Computed values

compound, space group, system, functional, remark, result, experiment
cubic strontium stannate, No. 221, -, PBE, -, computed band gap 1.10 eV, "SrSnO3 (orthorhombic perovskite, Pnma): band gap = 4.27 eV (indirect)"
Ni2SSe, No. 187, -, PBE, -, K0 126 GPa, -
Hg2Zn2S3Se, No. 25, "ε_[100] = -1.6%, uniaxial", PBE, -, d_max from Se to its first coordination shell 2.669 Å; mean transverse normal strain 0.515 %, -
cesium bismuth molybdate, No. 164, -, PET-OMat-S (machine-learned potential), -, average volume per atom 23.2 Å3/atom, -
NbLuO2Se2, No. 115, pressurized to 8 GPa, PBE, -, D(E) averaged from about 0.2 eV below to about 0.2 eV above EF 0.256 states/eV per atom, -
hexagonal molybdenum phosphide, -, -, PBE, -, D(E) averaged from about 0.2 eV below to about 0.2 eV above EF 0.415 states/eV per atom; Fermi velocity averaged over the Fermi surface 5.892 10⁵ m/s, -
B2 FeCo, Pm-3m, -, EAM (force field), -, average volume per atom 11.4 Å3/atom, volume = 11.66 Å³/atom (diffraction)
SbBr3, P63, -, revTPSS, -, average volume per atom 41.2 Å3/atom, SbBr3 (P212121): volume = 34.39 Å³/atom (diffraction)
VInP2Cl2, No. 8, -, LDA, doubtful, D(E) averaged from about 0.2 eV below to about 0.2 eV above EF 0.505 states/eV per atom, -
GeSiO4, No. 14, "ε_[100] = -1%, uniaxial", PET-OMAD-S (machine-learned potential), -, elastic strain energy 0.864 meV per atom; uniaxial stress σ (positive in tension) -3.230 GPa, -
Sn2SSe, No. 166, pressurized to 2 GPa, PBE, -, average volume per atom 25.5 Å3/atom, -
Sc2ZnO4 spinel, -, "+2% (001) biaxial strain, out-of-plane dimension fixed", PBE, -, computed band gap 2.96 eV, -
ZrTa2C3, C2/m, -, PBEsol, -, D(E) averaged from about 0.4 eV below to about 0.4 eV above EF 0.285 states/eV per atom; energy per atom referenced to the C2/m-ordered phase with 50% unlike pairs -14.18 meV per atom, -
ZrMnO3, No. 161, ε_biax = -1% in the (0001) plane, r²SCAN, -, highest spin moment of any atom 4.455 μB, -
AlIn3P3As, No. 156, -, PBEsol, -, average volume per atom 24.7 Å3/atom, -
theta-alumina, -, -, HSE06@PBE, -, computed band gap 6.34 eV, band gap = 7.4 eV (θ)
Cd3SeTe2, Imm2, -, PBE+D3(BJ), -, mh* (harmonic average over directions) 0.148 mₑ, -
WV2NbSi8, No. 47, -, AM05, -, D(E) averaged from about 0.4 eV below to about 0.4 eV above EF 0.343 states/eV per atom, -
Ru2Cu3Al5, P4/mmm, -, SevenNet-l3i5 (machine-learned potential), without LO-TO splitting, ω_max(Γ) 410 cm^-1, -
Nb2Ta2AsP3, No. 8, -, PET-MAD-S 1.6 (machine-learned potential), -, isotropic shear modulus μ (Hill approximation) 100.9 GPa; Young's modulus (Voigt–Reuss–Hill average) 252.4 GPa, -
Mn2IrBa3O9, No. 160, ε_biax = -3% in the (0001) plane, PBEsol, doubtful, D(E) averaged from about 0.4 eV below to about 0.4 eV above EF 0.304 states/eV per atom; spin polarization near the Fermi level -40.00 %; elastic strain energy 20.67 meV per atom, -
MoW3Se6Te2, No. 156, -, LDA, -, mh* (harmonic average over directions) 0.869 mₑ, -
MnTiCa2O6, No. 123, -, RPBE, not the ground state, magnetic moment 0.30 μB per atom, -
Cs2SnBr3I3, Fmm2, +4.5% shear strain between [001] and [010], PBEsol, -, elastic strain energy 1.706 meV per atom; stress in shear 0.309 GPa, -